Computed values

| Compound | Symmetry | System | Functional | Result | experiment |
|---|---|---|---|---|---|
| triclinic S2O3Cl4 | P1, #1 | no spin | r2SCAN+D4 | formation energy -0.71 eV/atom | - |
| alpha-NbO(PO4) | - | - | r²SCAN | volume 12.1 Å³/atom | volume = 11.97 Å³/atom (298 K, diffraction) |